Calculated properties

Crystal; Symmetry; System; Theory; Remark; Result; experiment
ordered Sn0.125Si0.375Ge0.5; Cm; -; PET-OMat-S (machine-learned potential); -; average volume per atom 23.8 A^3/atom; -
ordered In0.5Ga0.25Al0.25N; Pm; -; PBEsol; -; "cell length a 5.473 Å; unit-cell edge length b 3.331 Å; c lattice constant 5.768 Å; D_calc 6.038 g/cm^3; mean distance to the closest neighbouring atom 1.965 Å; conventional-cell β 90.03 degrees"; -
HfSe3Sr; P4mm; -; r2SCAN; doubtful; hole effective mass (harmonic mean over directions) 0.633 m_0; -
Br3HgRb; Pm-3m; -; TPSS; -; DOS near E_F (about ±0.2 eV) 0.127 states/eV per atom; -
VSnS4; P3m1; -1.5% biaxial strain in the (0001) plane; LDA; -; theoretical E_g 0.00 eV; -
CoFeGeV; F-43m; -2.25% strain along [111], no Poisson relaxation; PBE; -; total magnetic moment per atom 0.49 Bohr magnetons per atom; unstrained CoFeGeV (alloy, Im-3m): saturation moment per atom = 0.4481 μB (100 K, magnetization isotherm to 3 T)
Al3As2Sb; P3m1; -; PET-MAD-S 1.6 (machine-learned potential); -; average volume per atom 25.0 A^3/atom; -
LuO4Ta; P2/c; -; HSE06@PBE; -; theoretical min. direct gap 6.365 eV; -
wurtzite GaN; P63mc; +1% (0001) biaxial strain; r2SCAN; -; electron effective mass m* 0.18 m_0; unstrained GaN (wurtzite, P63mc): electron mass = 0.2 m_e (at band edge)
SiO2; P6222; -1.2% uniaxial strain along [1-100]; PBEsol; -; mean transverse normal strain 0.388 %; -
ordered ScIn0.5Al0.5O3; R3; R3 site ordering, fraction of unlike pairs = 100%; PBEsol; doubtful: it includes the strain energy of another functional's geometry; energy relative to the R3 ordering with 46% unlike pairs 13.50 meV/atom; -
ordered CaCd0.5Zn0.5O2; Pm; -; LDA; doubtful: it includes the strain energy of another functional's geometry; E_form -2.17 eV/atom; -
In2TeS; P2/m; -; PBE; -; average volume per atom 30.0 A^3/atom; -
FeCoB; Fmmm; -; PET-OMat-S (machine-learned potential); -; average volume per atom 8.8 A^3/atom; -
AgCoF4Li; P2; -; r2SCAN; -; total magnetic moment per atom 0.21 Bohr magnetons per atom; -
double perovskite MgO6Pb2Te; Fm-3m; +1.5% (001) biaxial strain; PET-OMAD-S (machine-learned potential); without LO-TO splitting; highest Γ-point phonon frequency 738 cm^-1; unstrained MgO6Pb2Te (Fm-3m): highest zone-centre phonon = 761 cm⁻¹ (powder, Raman)
Al2In4P3Sb3; P3m1; +0.75% [0001] uniaxial strain; PBEsol; -; "ΔE vs. the undeformed cell 0.439 meV/atom; uniaxial stress σ (positive in tension) 0.684 GPa"; -
AgAs2Mn2Pd; P-4m2; -; PBEsol; not the ground state; "DOS near E_F (about ±0.2 eV) 0.610 states/eV per atom; spin polarization near E_F -37.20 %; maximum local spin moment 3.748 μB"; -
PdPtSi; F-43m; -; PET-MAD-S 1.6 (machine-learned potential); -; E_form -0.73 eV/atom; -
Co2FeNi; P4/mmm; +1.2% (001) biaxial strain; EAM (force field); -; average volume per atom 11.2 A^3/atom; -
MgO3Sn; R3m; -1% (0001) biaxial strain; rev-vdW-DF2; without LO-TO splitting; highest Γ-point phonon frequency 728 cm^-1; -
MgZn4O5; Cm; -; AM05; -; electron effective mass m* 0.19 m_0; -
Fe2Co3Pt; Cmmm; -2% uniaxial strain along [001]; PBEsol; -; average volume per atom 11.6 A^3/atom; -
As2ClCo2P; P21; -; SevenNet-0 (machine-learned potential); without LO-TO splitting; highest Γ-point phonon frequency 356 cm^-1; -